{"compound": "AuAg3S2", "space_group": "C2/c", "method": "PBEsol0", "calculated largest spacing between adjacent energy levels near the Fermi level [eV]": 2.158, "calculated HOMO-LUMO energy gap ΔEHL [eV]": 2.158}
{"compound": "Na2LaSbTe3S", "space_group": "Pm", "method": "PBEsol", "volume [Å³ per atom]": 30.3}
{"compound": "Ga6NiCo5(010)", "space_group": "Cmmm", "system": "18.1 Å film", "method": "PBEsol", "surface energy γ [J/m2]": 1.56}
{"compound": "In2Ir", "space_group": "Fm-3m", "method": "PET-OMat-S (machine-learned potential)", "enthalpy of formation [eV atom⁻¹]": -0.19}
{"compound": "MgLaNi2Si2", "space_group": "P-3m1", "method": "HSE06", "electronic density of states near the Fermi level (within about 0.4 eV) [states/eV per atom]": 0.465}
{"compound": "In2Mg2Ca3", "system": "thin (001)-oriented layer, about 10 Å thick (on the ordered crystal's own axes)", "method": "r²SCAN", "calculated band gap Eg [eV]": 0.00}
{"compound": "MgFe6P4", "space_group": "P-6m2", "method": "r²SCAN", "cell length a [Å]": 6.529, "c [Å]": 3.328}
{"compound": "Nb2O2F3(001)", "space_group": "C2/c", "system": "5.4 Å film", "method": "SOGGA", "remark": "doubtful: it includes the strain energy of another functional's geometry", "surface energy γ [J/m2]": 1.11}
{"compound": "Rh3Cr", "space_group": "Pm-3m", "system": "substitutional Cu impurity at the Cr site (CuCr), 1 in 8", "method": "PBEsol", "cell length a [Å]": 3.737, "average distance from the impurity site to the 12 nearest atoms [Å]": 2.668, "ΔV_atom/V_atom [%]": -0.192}
{"compound": "CoNd2BaO5(100)", "space_group": "Immm", "system": "3.7 Å film", "method": "PBEsol", "work function Φ [eV]": 2.60}
{"compound": "Nb3MoRu2", "space_group": "P4/mmm", "method": "PBEsol", "min. optical phonon freq. at Γ (imag. as negative) [1/cm]": 90.52}
{"compound": "ordered Co2FeSi0.25Ge0.75", "space_group": "Pm-3m", "method": "MS-PBEl", "electronic density of states near the Fermi level (within about 0.4 eV) [states/eV per atom]": 0.435, "highest spin magnetic moment among all atomic sites [μ_B]": 3.106}
{"compound": "ordered LiBa0.5Sr0.25Ca0.25P", "space_group": "C2/m", "method": "r²SCAN", "volume [Å³ per atom]": 23.2}
{"compound": "zircon-type lutetium orthovanadate", "space_group": "I4_1/amd", "method": "PBEsol", "median optical transition energy [eV]": 6.737}
{"compound": "IrCs2ClBr5", "space_group": "I4mm", "method": "PBEsol", "min. optical phonon freq. at Γ (imag. as negative) [1/cm]": 39.96}
{"compound": "Cu3PSe4", "space_group": "Pmn21", "system": "Sn substituting for Se (site 2 of 3), 1 in 16", "method": "HSE06", "calculated largest spacing between adjacent energy levels near the Fermi level [eV]": 0.302, "calculated HOMO-LUMO energy gap ΔEHL [eV]": 0.212, "lab value": "undoped Cu3PSe4 (Pmn21): band gap = 1.35 eV (optical band gap)"}
{"compound": "CoPt5", "space_group": "P4/mmm", "system": "(101) surface, 10.6 Å film", "method": "SOGGA", "net magnetic moment μ [μB/atom]": 0.52}
{"compound": "ordered In0.25Al0.75As0.75Sb0.25", "space_group": "Cm", "method": "PBEsol", "conduction-band effective mass [m₀]": 0.07}
{"compound": "CrNaCs2F6(110)", "space_group": "Fm-3m", "system": "6.1 Å film", "method": "HSE06", "electron affinity χ [eV]": 1.45}
{"compound": "FeNi4Al", "space_group": "C2/m", "system": "(100) surface, 15.2 Å film", "method": "HSE06", "calculated band gap Eg [eV]": 0.00}
{"compound": "HgRb6S4", "space_group": "P6_3mc", "system": "substitutional N impurity at the S site (NS) (8-fold site), 1 in 16", "method": "r²SCAN", "remark": "doubtful", "substitution energy E_sub [eV]": 4.92}
{"compound": "La3IrAu", "space_group": "Cmcm", "system": "neutral H interstitial, 30-atom cell, from the pure elements", "method": "r²SCAN", "ΔEf [eV]": -0.83}
{"compound": "ordered Cd0.375Hg0.125Zn0.5Te", "space_group": "R3m", "system": "substitutional Ga impurity at the Zn site (GaZn) (site 2 of 4), 1 in 12", "method": "PBEsol", "remark": "doubtful: it relaxed to a cell whose proportions differ from the given one's by over 8%", "calculated HOMO-LUMO energy gap ΔEHL [eV]": 0.000}
{"compound": "SrAs", "space_group": "P-6m2", "system": "substitutional Pb impurity at the As site (PbAs), 12.5% Pb", "method": "PBEsol", "electronic density of states near the Fermi level (within about 0.4 eV) [states/eV per atom]": 0.351}
{"compound": "Ni6Pt5V", "space_group": "Immm", "system": "neutral vanadium on the Pt site (site 2 of 3), 36-atom cell, from the pure elements", "method": "PET-OMat-S (machine-learned potential)", "ΔEf [eV]": -0.96}
{"compound": "Mg3HfIn4", "space_group": "C2/m", "system": "Sn substituting for In, 1 in 16", "method": "HSE06", "substitution energy E_sub [eV]": 0.03}
{"compound": "In3MgCaSr3", "space_group": "R3m", "method": "r²SCAN", "enthalpy of formation [eV atom⁻¹]": -0.43}
{"compound": "Ga2Cu3Ca2", "space_group": "C2/m", "system": "substitutional Zn impurity at the Ga site (ZnGa), 1 in 8", "method": "r²SCAN", "substitution energy E_sub [eV]": 0.47}
{"compound": "Zn3CdMg3O7", "space_group": "Cm", "system": "neutral vacancy on the Zn sublattice (VZn) (site 2 of 3), 28-atom cell", "method": "r²SCAN", "M_tot per cell [μ_B]": 2, "highest spin magnetic moment among all atomic sites [μ_B]": 0.473}
{"compound": "PtCoSr3O6", "space_group": "R-3c", "method": "PBEsol+DMFT", "largest long-lived d-shell local moment in the paramagnetic state [μ_B]": 2.895, "max. d-shell μ_inst [μ_B]": 2.916}
{"compound": "Mo4W4V3NbTa4", "space_group": "Amm2", "method": "TM", "remark": "doubtful: it includes the strain energy of another functional's geometry", "enthalpy of mixing ΔH_mix from the Cmmm end members TaNbWMo and TaVWMo [meV/atom]": 6.857}
{"compound": "Ti8C2N3", "space_group": "C2/m", "method": "HSE06", "calculated band gap Eg [eV]": 0.00}